Simulation summary

| crystal | space group | functional | result | measured |
|---|---|---|---|---|
| YAgAl | Imm2 | r²SCAN | average volume per atom 22 A^3/atom | - |
| tetragonal Hf₄GaP | I422 | r²SCAN | P 3p orbital occupancy per atom 3.6; centroid of the occupied P 3p PDOS (E_F = 0) -4.31 eV | - |
| trigonal Ba₂IrGa₆ | P3̄m1 | r²SCAN | ρλ along the worst axis 26.5 ×10⁻¹⁶ Ω m² | - |
| Sc2Au4Zn5 | Fmmm | r²SCAN | ρλ along the worst axis 34.9 ×10⁻¹⁶ Ω m² | - |
| monoclinic gadolinium pyrosilicate (Gd₂Si₂O₇) | P2₁/c | HSE | calculated band gap 6.5 eV | - |
| orthorhombic YMoRu | Imma | r²SCAN | average volume per atom 19 A^3/atom | - |
| tetragonal LaPtZnGe₂ | P4/nmm | r²SCAN | average volume of lanthanum atoms by Bader partitioning 21.9 Å^3; average volume of platinum atoms by Bader partitioning 23.1 Å^3; average volume of zinc atoms by Bader partitioning 16.6 Å^3; average volume of germanium atoms by Bader partitioning 18.5 Å^3 | - |
| monoclinic Cu₂SiS₃ | Cc | HSE | calculated smallest direct band-gap energy E_g,dir 1.83 eV; calculated electronic band gap E_g with SOC included 1.76 eV | band gap = 2.56 eV (powder) |
| cubic Cs₂TeAt₆ | Fm3̄m | r2SCAN shifted to the HSE06 gap + spin-orbit coupling | direct absorption coefficient at 589 nm 28 per μm; maximum theoretical PV efficiency for a 0.5-micrometer-thick absorber (direct absorption only) 17.7 % | - |
| CaPt3B | P4mm | r²SCAN | calculated electronic band gap E_g with SOC included 0.00 eV | - |
| C12H6CdF2N2O4 | C2/c | r2SCAN+rVV10 shifted to the HSE06 gap | refractive index along the b axis at 589 nm 1.59; n(589 nm) at 30° from c 1.85; real part of the refractive index at 589 nm with the electric field 55° off the a axis 1.94 | - |
| orthorhombic K₂AcRhO₅ | Immm | r²SCAN | PDOS(E_F) of rhodium 4d orbitals per eV per atom of Rh 0.57; PDOS(E_F) of actinium 6d orbitals per eV per atom of Ac 0.031; PDOS(E_F) of actinium 5f orbitals per eV per atom of Ac 0.007; PDOS(E_F) of oxygen 2p orbitals per eV per atom of O 0.12 | - |